Within DFT (PBEsol), CaMn₂O₄ [No. 57] is found to have a longitudinal speed of sound of 6.58 km/s, a transverse speed of sound of 3.81 km/s and a Debye temperature of 569 K. C15 ScCo₂ was studied in revPBE, where its spin moment of Sc equals 0.28 μB and its spin moment of Co equals 1.22 μB. Within SCAN, Sr(NO₃)₂ [No. 205] is found to have an energy of formation of -1.18 eV/atom. Experimentally, it has a formation enthalpy of -975.9 kJ/mol (298 K). Within r²SCAN-L, alpha-Cd₃P₂ is found to have a volume of 24.1 Å³/atom. Experiment gives Cd3P2 (Pn-3m) a volume of 22.25 Å³/atom (diffraction). zircon ErVO₄ was studied in rVV10, where its elastic constant C33 equals 304 GPa, its elastic constant C44 equals 46.1 GPa and its elastic constant C66 equals 19.1 GPa. As measured, it has a C33 of 313 GPa (Brillouin scattering), a C44 of 50.1 GPa (Brillouin scattering) and a C66 of 17.7 GPa (Brillouin scattering). Within r2SCAN meta-GGA, O3-LiVO₂ is found to have a lattice constant a of 2.892 Å and a lattice constant c of 14.563 Å. In experiments on LiVO2 (R-3m), a = 2.84, c = 14.7 Å (α-NaFeO2 type). Within AM05, tetragonal BaMoO₄ is found to have a bulk modulus of 58 GPa. In the lab, BaMoO4 (I41/a) shows a bulk modulus of 56 GPa (scheelite, high-pressure synchrotron powder X-ray diffraction). rock-salt KBr was studied in SCAN, where its isotropic shear modulus equals 8.97 GPa, its isotropic Young's modulus equals 22.9 GPa, its isotropic Poisson's ratio equals 0.273, its elastic constant C11 equals 41.3 GPa, its elastic constant C12 equals 4.5 GPa and its elastic constant C13 equals 4.5 GPa. In experiments on KBr (Fm-3m), the shear modulus is 7.85 GPa, the Young's modulus is 26.9 GPa (cubic, single crystal), the Poisson's ratio is 0.283 (rock salt, 298 K, Hill average of single-crystal constants, ultrasonic pulse), the C11 is 34.68 GPa (cubic, single crystal, 298 K) and the C12 is 5.8 GPa (cubic, single crystal, 298 K). EuZnGeS4 [Fddd] was studied in r2SCAN meta-GGA, where its volume equals 22.8 Å³/atom. As measured, it has a volume of 23.04 Å³/atom (296 K, diffraction). P₂Se₅ [No. 14] was studied in r²SCAN0, where its volume equals 29.6 Å³/atom. Experimentally, P2Se5 (P21/c) has a volume of 26.97 Å³/atom (295 K, diffraction). Within HSE06 hybrid DFT, Ni3TeO6 [R3] is found to have a computed least direct gap of 3.60 eV. In the lab, Ni3TeO6 (R3) shows a band gap of 2.6 eV (single crystal, optical transmittance). Eu₃Sb₄S₉ [No. 62] was studied in r2SCAN meta-GGA, where its net moment equals 1.30 μB/atom. NaV₂O₄ [No. 15] was studied in r²SCAN+rVV10, where its energy of formation equals -2.55 eV/atom. Within PBE0, jamesonite Pb₄FeSb₆S₁₄ is found to have a lattice constant a of 4.093 Å, a lattice constant b of 19.463 Å, a lattice constant c of 15.782 Å and a cell angle β of 92.27 degrees. Within PBE+D3, LiN₃ [No. 12] is found to have a volume of 10.8 Å³/atom. Within HSEsol, 1T-PtS₂ [No. 164] is found to have an energy of formation of -0.48 eV/atom. In the lab, it shows a formation enthalpy of -108.8 kJ/mol. ZrSeS [No. 156] was studied in PBE0, where its energy of formation equals -1.66 eV/atom. KCu₃S₂ [No. 12] (geometry optimized with r2SCAN) was studied in HSE06 hybrid DFT, where its computed least direct gap equals 1.62 eV. As measured, it has a band gap of 1.46 eV (powder, UV-vis absorption). Within DFT (PBEsol), olivine LiFePO₄ (based on the r²SCAN + U crystal structure) (remark: on the structure from r²SCAN+U) is found to have an electronic permittivity of 4.27. Within BLYP, ThOSe [No. 129] is found to have a lattice constant a of 4.092 Å and a lattice constant c of 7.270 Å. Measurements on ThOSe (P4/nmm) find a = 4.038, c = 7.019 Å (PbFCl type, X-ray diffraction). Within rVV10, Be3Al2Si6O18 [P6/mcc] is found to have a volume of 12.0 Å³/atom. When Be3Al2Si6O18 (P6/mcc) is measured, the volume is 11.63 Å³/atom (diffraction). Within r2SCAN meta-GGA, dimorphite (As₄S₃) [No. 62] is found to have a computed band gap of 2.37 eV. NbBr₅ [No. 2] was studied in rev-vdW-DF2, where its energy of formation equals -0.88 eV/atom. Experimentally, NbBr5 (phase not stated) has a formation enthalpy of -556.5 kJ/mol (298 K). TbMnO3 [Pnma] was studied in BEEF-vdW (remark: 4f moments left out), where its spin moment of Mn equals 3.12 μB. When it is measured, the ordered moment is 3.95 μB (for Mn, the largest moment in an elliptical cycloid, at 12 K, by neutron diffraction, on a powder).